DFT results

DFT (PBE) run on Ga₂PBi (space group R3m, No. 160), -1% axial strain in the [0001] direction finished: electronic DOS in a window of about ±0.2 eV centered on the Fermi energy = 0.161 states/eV per atom, ⟨vF⟩ = 4.258 10⁵ m/s, strain energy per atom = 0.735 meV/atom, applied uniaxial stress (σ > 0 for tension) = -0.815 GPa
DFT (r2SCAN) run on Bi₂SeTe₂ (space group R3m, No. 160) (remark: doubtful: it includes the strain energy of another functional's geometry) finished: energy difference ΔE with respect to the Cm phase = -67.98 meV/atom
DFT (PBEsol) run on ordered Sr₀.₅Ca₀.₅RuO₃ (space group Imm2, No. 44), +2% axial strain in the [100] direction finished: mean atomic volume = 12 Å³/atom
DFT (PBEsol) run on ordered Ni₃Ge₀.₅Si₀.₅ (space group P4/mmm, No. 123), ε_biax = -3.6% in the (001) plane, all other strains zero (remark: doubtful) finished: electronic DOS in a window of about ±0.2 eV centered on the Fermi energy = 0.413 states/eV per atom, strain energy per atom = 49.10 meV/atom
DFT (r2SCAN) run on rock-salt indium mononitride finished: mean atomic volume = 13 Å³/atom [lab value: InN (P63mc): volume 15.39 Å³/atom (diffraction)]
DFT (PBE) run on CoZrP₂ (space group P4/nmm, No. 129), +2% axial strain in the [001] direction finished: lattice parameter a = 3.578 Å, lattice parameter c = 9.091 Å, crystal density = 6.053 g/cm3, mean nearest-neighbour distance = 2.443 Å, d_min(P–first shell) = 2.243 Å, distance from phosphorus to the furthest atom in its first coordination sphere = 2.761 Å
PBE+SOC run on ordered Sn₀.₆Ge₀.₃Si₀.₁ (space group R3m, No. 160), -0.8% equibiaxial strain in (0001) finished: electronic DOS in a window of about ±0.2 eV centered on the Fermi energy = 0.129 states/eV per atom
DFT (PBEsol) run on TaSiCSn (space group Pmm2, No. 25), 20 GPa finished: electronic DOS in a window of about ±0.2 eV centered on the Fermi energy = 0.429 states/eV per atom
GW (G₀W₀@PBE) run on galena (lead monosulfide), +1.5% equibiaxial strain in (001) finished: calculated minimum direct band gap = 0.888 eV [lab value: unstrained PbS (rocksalt, Fm-3m): smallest direct gap 0.41 eV (300 K, direct)]
PET-OMat-S (machine-learned potential) run on ditantalum pentoxide (space group Pmmn, No. 59), +0.75% axial strain in the [001] direction finished: mean atomic volume = 14 Å³/atom [lab value: unstrained Ta2O5 (Pmmm): volume 12.73 Å³/atom (diffraction)]
revPBE run on orthorhombic zinc germanium dinitride (remark: doubtful: it includes the strain energy of another functional's geometry) finished: energy difference ΔE with respect to the P21/c phase = -60.45 meV/atom
SCAN run on fcc cobalt metal finished: electronic DOS in a window of about ±0.2 eV centered on the Fermi energy = 0.593 states/eV per atom, ⟨vF⟩ = 5.561 10⁵ m/s, spin polarization near EF = -56.40 %, largest atomic spin magnetic moment = 1.917 μ_B [lab value: Co (cubic close-packed (fcc), nanocrystalline, Fm-3m): ordered moment 1.8 μB (film, 21.6 nm, for Co, 300 K, SQUID magnetometry)]
MS2 run on Zr₂P₃I₃ (space group Pm, No. 6) (remark: doubtful: it includes the strain energy of another functional's geometry) finished: formation energy from the elements = -0.6 eV per atom
HSE06@PBE run on Ca4PSbO (space group I4mm), +1.6% biaxial strain in the (001) plane finished: calculated energy gap = 2.0 eV
rev-vdW-DF2 run on Na2ClI (space group Amm2) finished: formation energy from the elements = -1.6 eV per atom
GFN1-xTB (tight binding) run on Al₃P₂As (space group P3m1, No. 156), with the lattice vectors of Ga₃P₂As finished: wavenumber of the lowest-lying optical phonon at the Brillouin zone centre (negative if imaginary) = 66.17 cm-1
DFT (PBE) run on CaLa₄CdSe₈ (space group I-4, No. 82) (remark: doubtful) finished: directionally averaged hole effective mass (harmonic mean) = 0.421 m0
DFT (PBEsol) run on K₃TaNb₂O₉ (space group Amm2, No. 38) finished: mean atomic volume = 13 Å³/atom
GLLB-SC run on AlGaHfMoO8 (space group Cm), +1.2% biaxial strain in the (010) plane finished: calculated energy gap = 3.3 eV
DFT (PBEsol) run on ordered In₀.₂Al₀.₈N (space group R-3m, No. 166), -2.25% equibiaxial strain in (0001) (remark: without LO-TO splitting) finished: highest optical phonon frequency at Γ = 823 cm-1
r2SCAN+rVV10 run on ordered WZrSe₃.₅Te₀.₅ (space group P3m1, No. 156), with the lattice vectors of W₂Mo₂Se₇Te finished: electronic DOS in a window of about ±0.4 eV centered on the Fermi energy = 0.367 states/eV per atom
DFT (PBEsol) run on ZnMn2O4 (space group I41/amd) (remark: not the ground state) finished: largest atomic spin magnetic moment = 3.617 μ_B
SevenNet-0 (machine-learned potential) run on ordered Cd₀.₂₅Mg₀.₇₅S₀.₅Te₀.₅ (space group Cmm2, No. 35) (remark: without LO-TO splitting) finished: highest optical phonon frequency at Γ = 285 cm-1
DFT (LDA) run on ordered Na₀.₅K₁.₅S (space group Fd-3m, No. 227), with the lattice vectors of NaAg₃S₂ (remark: doubtful) finished: ε∞ (isotropic average) = 5.100, directionally averaged long-wavelength refractive index = 2.258